DFT results

## sinoite (disilicon dinitride oxide)
DFT-PBEsol results
ρ_calc: 2.772 g/cc
⟨dNN⟩: 1.671 Å
cell length a: 8.931 Å
lattice parameter b: 5.521 Å
length of lattice vector c: 4.868 Å
⟨dNN⟩ (Si site, 4-fold coordination): 1.706 Å
measured: density = 2.81 g/cm³ (orthorhombic, theoretical density), a = 8.891, b = 5.478, c = 4.83 Å (diffraction, on the paper's own axes)

## Hf2VWMn4 (space group R-3m)
DFT-PBEsol results
ρ_calc: 12.42 g/cc
⟨dNN⟩: 2.584 Å
cell length a: 4.250 Å
length of lattice vector c: 20.81 Å
⟨dNN⟩ (Hf site, 14-fold coordination): 2.775 Å

## Ba2SrNb3O9 (space group P4/mmm)
DFT-PBE results
ρ_calc: 6.303 g/cc
⟨dNN⟩: 2.212 Å
cell length a: 4.103 Å
length of lattice vector c: 12.29 Å
⟨dNN⟩ (Nb site, 5-fold coordination): 2.048 Å

## RuS2 (ruthenium disulfide) (space group P6_3/mmc)
PBE+D3(BJ) results
ρ_calc: 5.341 g/cc
⟨dNN⟩: 2.365 Å
cell length a: 3.275 Å
length of lattice vector c: 11.06 Å
closest interatomic contact involving ruthenium: 2.365 Å
measured: RuS2 (pyrite, Pa-3): density = 6.248 g/cm³ (298 K, X-ray diffraction)

## Hf2AlB2 (space group Cmmm)
DFT-PBEsol results
ρ_calc: 10.35 g/cc
⟨dNN⟩: 2.209 Å
cell length a: 3.152 Å
lattice parameter b: 11.74 Å
length of lattice vector c: 3.518 Å
⟨dNN⟩ (Hf site, 6-fold coordination): 2.494 Å

## BaPbTi2O6 (space group Fm-3m)
DFT-PBEsol results
ρ_calc: 7.206 g/cc
⟨dNN⟩: 2.140 Å
cell length a: 7.907 Å
⟨dNN⟩ (Pb site, 12-fold coordination): 2.795 Å

## Y3Sc2AlN6 (space group P3m1)
DFT-PBEsol results
ρ_calc: 5.281 g/cc
⟨dNN⟩: 2.289 Å
cell length a: 3.268 Å
length of lattice vector c: 15.90 Å
⟨dNN⟩ (Al site, 6-fold coordination): 2.189 Å

## In6As (space group R-3m)
DFT-PBE results
ρ_calc: 5.277 g/cc
⟨dNN⟩: 2.726 Å
cell length a: 8.979 Å
length of lattice vector c: 20.66 Å
⟨dNN⟩ (In site, 6-fold coordination): 3.029 Å

## Al2B2N3Sb (space group Amm2)
DFT-PBE results
ρ_calc: 3.392 g/cc
⟨dNN⟩: 1.671 Å
cell length a: 2.916 Å
lattice parameter b: 7.782 Å
length of lattice vector c: 10.33 Å
⟨dNN⟩ (Sb site, 2-fold coordination): 2.545 Å

## Fe2Co3Ni3 (space group P4mm)
DFT-PBEsol results
ρ_calc: 9.121 g/cc
⟨dNN⟩: 2.453 Å
cell length a: 3.488 Å
length of lattice vector c: 6.952 Å
⟨dNN⟩ (Ni site, 12-fold coordination): 2.467 Å

## SnWO5 (space group I4mm)
DFT-PBE results
ρ_calc: 4.790 g/cc
⟨dNN⟩: 1.865 Å
cell length a: 5.327 Å
length of lattice vector c: 9.348 Å
⟨dNN⟩ (Sn site, 5-fold coordination): 2.001 Å

## Y2MnNiPb2 (space group P-4m2)
DFT-PBEsol results
ρ_calc: 8.755 g/cc
⟨dNN⟩: 2.835 Å
cell length a: 4.405 Å
length of lattice vector c: 6.898 Å
⟨dNN⟩ (Ni site, 12-fold coordination): 2.957 Å

## In3Sb3P4As2 (space group Cm)
DFT-PBE results
ρ_calc: 4.782 g/cc
⟨dNN⟩: 2.630 Å
cell length a: 12.37 Å
lattice parameter b: 4.530 Å
length of lattice vector c: 12.73 Å
β angle of the conventional unit cell: 106.8 deg

## GeSi7C8 (space group P3m1)
DFT-PBE results
ρ_calc: 3.542 g/cc
⟨dNN⟩: 1.900 Å
cell length a: 3.115 Å
length of lattice vector c: 20.38 Å
⟨dNN⟩ (Ge site, 4-fold coordination): 1.952 Å

## zinc-blende cadmium oxide
DFT-PBE results
ρ_calc: 6.229 g/cc
⟨dNN⟩: 2.232 Å
cell length a: 5.154 Å
closest interatomic contact involving cadmium: 2.232 Å
measured: CdO (Fm-3m): density = 8.15 g/cm³ (293 K, crystalline)

## CSiO4 (space group P2_1)
DFT-PBE results
ρ_calc: 2.783 g/cc
⟨dNN⟩: 1.459 Å
cell length a: 4.522 Å
lattice parameter b: 4.374 Å
length of lattice vector c: 6.281 Å
β angle of the conventional unit cell: 90.18 deg

## Ga4PAs2Sb (space group P1), P1 order with 80% unlike pairs
DFT-PBEsol results
ρ_calc: 5.169 g/cc
⟨dNN⟩: 2.431 Å
cell length a: 6.998 Å
lattice parameter b: 8.086 Å
length of lattice vector c: 8.087 Å

## AlGa2N3 (space group Fmm2)
r2SCAN+rVV10 results
ρ_calc: 4.652 g/cc
⟨dNN⟩: 1.818 Å
cell length a: 5.676 Å
lattice parameter b: 9.846 Å
length of lattice vector c: 5.325 Å
⟨dNN⟩ (Ga site, 3-fold coordination): 1.855 Å

## MgHgZnTe3 (space group Cm)
DFT-PBEsol results
ρ_calc: 5.852 g/cc
⟨dNN⟩: 2.711 Å
cell length a: 15.48 Å
lattice parameter b: 8.937 Å
length of lattice vector c: 11.05 Å
β angle of the conventional unit cell: 90.09 deg

## 4H-silicon carbide (space group P6_3mc), started as P63mc
DFT-PBE results
ρ_calc: 3.171 g/cc
⟨dNN⟩: 1.894 Å
cell length a: 3.094 Å
length of lattice vector c: 10.13 Å
closest interatomic contact involving silicon: 1.893 Å
measured: density = 3.2 g/cm³ (4-layer polytype, ceramic, sintered, mixed 4H/6H, powder with 1.69 wt% O), a = 3.08 Å (4H, may contain about 1 at% Al, X-ray diffraction)

## RhFeCoSi (space group F-43m)
DFT (LDA) results
ρ_calc: 8.918 g/cc
⟨dNN⟩: 2.459 Å
cell length a: 5.678 Å
⟨dNN⟩ (Rh site, 8-fold coordination): 2.459 Å

## RuSn2 (space group P4_2/mnm)
DFT-PBEsol results
ρ_calc: 8.009 g/cc
⟨dNN⟩: 2.588 Å
cell length a: 6.549 Å
length of lattice vector c: 3.273 Å
⟨dNN⟩ (Sn site, 6-fold coordination): 3.008 Å

## Lu2InGaO6 (space group R3)
DFT-PBEsol results
ρ_calc: 8.472 g/cc
⟨dNN⟩: 2.065 Å
cell length a: 5.431 Å
length of lattice vector c: 14.51 Å
⟨dNN⟩ (Lu site, 6-fold coordination): 2.223 Å

## WNbS4 (space group P-6m2)
PBE+D3(BJ) results
ρ_calc: 6.233 g/cc
⟨dNN⟩: 2.434 Å
cell length a: 3.224 Å
length of lattice vector c: 11.99 Å
⟨dNN⟩ (Nb site, 6-fold coordination): 2.448 Å